PET-OMat-S (machine-learned potential) run on monoclinic Ta3NbN4 (#8) finished: average volume per atom = 10.8 Å3/atom
LDA run on hexagonal SnMoS4 (#187), +1% biaxial strain in the (0001) plane finished: average volume per atom = 19.0 Å3/atom
GFN1-xTB (tight binding) run on PbSi3C4 (P3m1), -0.75% uniaxial strain along [11-20] finished: average volume per atom = 12.6 Å3/atom
PET-OMAD-S+D3(BJ) (machine-learned potential) run on 2H delafossite CuInO2, +1.2% biaxial strain in the (0001) plane finished: average volume per atom = 13.6 Å3/atom [experiment: unstrained CuInO2 (R-3m): volume = 13.60 Å³/atom (diffraction)]
PBE run on RuCo2Ni2Si10 (R-3m), -1% biaxial strain in the (0001) plane finished: average volume per atom = 13.2 Å3/atom
PBE run on wurtzite MgTe, at 1.5 GPa finished: average volume per atom = 33.1 Å3/atom [experiment: MgTe (P63mc) at ambient pressure: volume = 33.00 Å³/atom (diffraction)]
PBEsol run on TaVO5 (I4mm) finished: average volume per atom = 17.0 Å3/atom [experiment: TaVO5 (Pnma): volume = 16.19 Å³/atom (diffraction)]
PBEsol run on rhombohedral Sc2Y2AlN5 (#160), at 10 GPa finished: average volume per atom = 11.3 Å3/atom
LDA run on cubic Li2AuSn (#216) finished: average volume per atom = 16.1 Å3/atom [experiment: volume = 16.68 Å³/atom (diffraction)]
rev-vdW-DF2 run on hexagonal WTiS2Te2 (#187) finished: average volume per atom = 21.6 Å3/atom
PBEsol run on tetragonal Ni2Cu3Al3 (#99) finished: average volume per atom = 12.2 Å3/atom
MACE-MPA-0 (machine-learned potential) run on orthorhombic Pb3ZrTi2O9 (#35), +1.2% uniaxial strain along [010] finished: average volume per atom = 14.7 Å3/atom
PET-OMat-S (machine-learned potential) run on trigonal CaSnPbCl6 (#149), +1.2% biaxial strain in the (0001) plane finished: average volume per atom = 31.1 Å3/atom
PBEsol run on hexagonal TaW2N3 (#190), +1.2% biaxial strain in the (0001) plane finished: average volume per atom = 10.4 Å3/atom
PET-OMat-S (machine-learned potential) run on tetragonal NaBiS2 (#141), +3% biaxial strain in the (001) plane finished: average volume per atom = 25.1 Å3/atom
LDA+U run on monoclinic Ta3VN4O4 (#8) finished: average volume per atom = 12.6 Å3/atom
r²SCAN run on hexagonal GeSiO4 (#173), at 9 GPa finished: average volume per atom = 14.2 Å3/atom
r²SCAN run on tetragonal NiMn (#123) finished: average volume per atom = 12.0 Å3/atom [experiment: volume = 11.89 Å³/atom (diffraction)]
PBEsol run on tetragonal HfZrN2 (#123), +2% uniaxial strain along [100] finished: average volume per atom = 11.7 Å3/atom
PBE run on zinc-blende AlP (#216) finished: average volume per atom = 20.9 Å3/atom
MACE-MPA-0 (machine-learned potential) run on InGaS2 (I222) finished: average volume per atom = 24.3 Å3/atom
PET-MAD-S 1.6 (machine-learned potential) run on monoclinic Ga3AlO6 (#8), -1% uniaxial strain along [010] finished: average volume per atom = 10.2 Å3/atom
r2SCAN+rVV10 run on rhombohedral GaS (#166), +1.2% biaxial strain in the (0001) plane finished: average volume per atom = 22.0 Å3/atom [experiment: unstrained GaS (P63/mmc): volume = 21.57 Å³/atom (diffraction)]
r2SCAN+D3(BJ) run on NbWS4 (Cm) finished: average volume per atom = 18.5 Å3/atom
PBE run on orthorhombic MgW (#65), +0.75% biaxial strain in the (001) plane finished: average volume per atom = 17.4 Å3/atom [experiment: unstrained MgW (P2/c): volume = 32.58 Å³/atom (diffraction)]
PET-OMat-S (machine-learned potential) run on tetragonal SeO2 (#92) finished: average volume per atom = 16.3 Å3/atom [experiment: SeO2 (P42/mbc): volume = 14.75 Å³/atom (286 K, diffraction)]
PBE run on orthorhombic Ag2YTe2F (#65) finished: average volume per atom = 26.6 Å3/atom
LDA run on Pt (Fm-3m) finished: average volume per atom = 14.8 Å3/atom [experiment: volume = 15.09 Å³/atom (diffraction)]
PET-OMAD-S (machine-learned potential) run on cubic WO3 finished: average volume per atom = 13.8 Å3/atom [experiment: WO3 (P21/c): volume = 13.24 Å³/atom (diffraction)]
r²SCAN run on Al3AsS3 (R3m) finished: average volume per atom = 20.0 Å3/atom
r²SCAN run on hexagonal TiWGe (#189), -1% biaxial strain in the (11-20) plane finished: average volume per atom = 15.6 Å3/atom
optB86b-vdW run on TaNb4P5 (C2/m) finished: average volume per atom = 16.4 Å3/atom